HSE06 run on In2ZnCu2S5 in I-42d, #122 finished: calculated Eg (direct) = 1.49 eV
DD-r2SCANH with spin-orbit coupling run on Cu2SrO2 in I41/amd, #141 finished: DD-r²SCANH direct–fundamental gap difference Eg,dir − Eg = 0.00 eV
r2SCAN run on cubic antiperovskite Ba3SbN finished: volume per atom = 33.5 Å^3/atom
r2SCAN run on Pt5Ge in C2/m, #12, (0 2 3) face finished: Ead of H using r²SCAN = -0.51 eV, Ead of O using r²SCAN = 1.28 eV, r2SCAN-calculated ΔΔE_ads(H − O) = -1.80 eV
HSEsol run on ordered AgGa0.5Al0.5Se1.9375S0.0625 in P1, #1 finished: calculated band gap in the presence of spin-orbit coupling = 1.76 eV, ρ = 5.39 g/cm3, E_hull (compound itself excluded from the hull) = 2 meV/atom
r2SCAN run on BiZr2Sc in I-4, #82 finished: compression modulus = 82 GPa
r2SCAN run on GaCu2Sc3 in P-3m1, #164 finished: ΔEf = -0.41 eV per atom
HSE06 run on zinc-blende GaP in F-43m, #216 finished: calculated Eg (direct) = 2.79 eV, calculated band gap in the presence of spin-orbit coupling = 2.23 eV; vs measured: smallest direct gap 2.77 eV (298 K, spectroscopic ellipsometry), band gap 2.26 eV (300 K)
r2SCAN run on Al5O6(BO3) in Cmc21, (011) surface (remark: may be polar) finished: surface energy γ = 1.64 J m-2
HSE06 run on Ca2Bi2Te5 in P-3m1 finished: calculated Eg (direct) = 1.20 eV, calculated band gap in the presence of spin-orbit coupling = 0.00 eV
r2SCAN+U run on WV16Ti7O32 in I-42m, #121 finished: magnetic moment = 0.00 μB per atom
r2SCAN run on Co2Tb4C3 in P2/m, #10, (1 0 -1) face finished: work function = 4.23 eV